PBE run on ordered Mg₀.₅Zn₀.₅O, (001) film, approx. thickness: 9 Å, orientation: {100} (parent cubic basis) finished: valence band maximum below the vacuum level = 4.58 eV
HSE06@PBE run on Mo2TeSSe2, sheet finished: valence band maximum below the vacuum level = 5.31 eV
PBEsol run on In₂AlSb₃(112̄0) slab (space group P3m1), d_slab = 6.8 Å finished: valence band maximum below the vacuum level = 4.73 eV
rVV10 run on ordered GeS₀.₅Se₀.₅ (space group Pmc2₁), sheet, 1L nanosheet finished: valence band maximum below the vacuum level = 4.87 eV; vs expt.: GeS0.5Se0.5 (alloy, Pnma): ionisation energy = 5.6 eV (XPS)
r2SCAN+D3(BJ) run on ordered In₀.₅Ga₀.₅S₀.₅Se₀.₅ (space group R3m), sheet, layer count 2 (remark: doubtful) finished: valence band maximum below the vacuum level = 6.44 eV
PBEsol run on diamond cubic Si (space group Fd-3m), (110) surface, 7.7 Å film, hydrogen-capped finished: valence band maximum below the vacuum level = 4.73 eV
HSE06@PBE run on GaAl₅N₆(101̄0) slab (space group P31m), d_slab = 9.4 Å finished: valence band maximum below the vacuum level = 6.77 eV
HSE06 run on SrBiTe₂F, sheet (remark: doubtful: the k-mesh, or the interpolation on it, may be too coarse) finished: valence band maximum below the vacuum level = 5.46 eV
r²SCAN run on InSe (space group R3m), sheet, layer count 3 finished: valence band maximum below the vacuum level = 5.75 eV
LDA run on SC16 GaAs(001) slab, d_slab = 3.5 Å finished: valence band maximum below the vacuum level = 5.55 eV; vs expt.: GaAs (F-43m): ionisation energy = 5.68 eV ((001) face, 4x6 reconstruction, work function plus Fermi level position)
HSE06 run on ordered TiNCl₀.₅Br₀.₅, sheet (remark: doubtful) finished: valence band maximum below the vacuum level = 6.89 eV
PBE run on ordered Cd₀.₅Zn₀.₅S₀.₅Se₀.₅(112̄0) slab (space group R3m), d_slab = 6.1 Å finished: valence band maximum below the vacuum level = 5.81 eV
HSE06@PBE run on theta-Al₂O₃(100) slab, d_slab = 5.8 Å finished: valence band maximum below the vacuum level = 8.37 eV
PBE+U run on ZnSnO3 (space group C2/m), (001) surface, 17.6 Å film finished: valence band maximum below the vacuum level = 7.80 eV
PBE+D3(BJ) run on ordered InAs₀.₇₅Sb₀.₂₅(112̄0) slab (space group P3m1), d_slab = 6.7 Å finished: valence band maximum below the vacuum level = 4.95 eV
PBE run on ZnS, (10-10) film, t ≈ 10 Å, outermost S atoms replaced with Se finished: valence band maximum below the vacuum level = 5.52 eV
r2SCAN+rVV10 run on InI (space group Cmcm), sheet, layer count 3 finished: valence band maximum below the vacuum level = 4.90 eV
PBEsol run on SnS(010) slab (space group Pnma), d_slab = 4.0 Å finished: valence band maximum below the vacuum level = 5.17 eV; vs expt.: SnS (Pnma): ionisation energy = 4.71 eV (single crystal, 300 K, XPS)
LDA run on AlOCl (space group Pmmn), sheet, 1L nanosheet finished: valence band maximum below the vacuum level = 7.90 eV
PBE run on B1 MgO(001) slab, d_slab = 4.3 Å finished: valence band maximum below the vacuum level = 5.27 eV; vs expt.: MgO (Fm-3m): ionisation energy = 9.1 eV (UPS)
PBE run on GaAl₂As₃, (100) film, approx. thickness: 8 Å, orientation: {110} (parent cubic basis) finished: valence band maximum below the vacuum level = 5.24 eV
r2SCAN+D3(BJ)-ATM run on YLuCl₆ (space group C2), sheet, layer count 4 finished: valence band maximum below the vacuum level = 8.50 eV
PBEsol run on Al₃N₂As(100) slab (space group Imm2), d_slab = 8.2 Å finished: valence band maximum below the vacuum level = 5.28 eV
PBEsol run on pyrite-type RuSe₂(001) slab, d_slab = 11.9 Å finished: valence band maximum below the vacuum level = 5.02 eV
PBE run on NaSnP(112̄0) slab (space group P6₃mc), d_slab = 7.7 Å finished: valence band maximum below the vacuum level = 3.69 eV
r2SCAN+D3(BJ) run on Hf₃SSe₃Te₂ (space group Cm), sheet, 1L nanosheet finished: valence band maximum below the vacuum level = 5.09 eV
PBE0@PBE run on KBiS₂(112̄0) slab (space group R3̄m), d_slab = 8.2 Å finished: valence band maximum below the vacuum level = 5.23 eV
PBEsol run on PtGeSe (space group Pca21), (100) surface, 6.0 Å film finished: valence band maximum below the vacuum level = 5.54 eV
r²SCAN run on TlTaS3 (space group Pnma), (010) surface, 3.5 Å film finished: valence band maximum below the vacuum level = 6.59 eV
PBE run on CdSn₂Te₃(101̄0) slab (space group P3̄m1), d_slab = 11.6 Å finished: valence band maximum below the vacuum level = 4.69 eV
HSE06@PBE run on 2H-SiC (space group P63mc), (10-10) surface, 10.7 Å film, hydrogen-capped finished: valence band maximum below the vacuum level = 5.57 eV
PBEsol run on Al2PAs (space group R3m), (11-20) surface, 5.9 Å film finished: valence band maximum below the vacuum level = 5.46 eV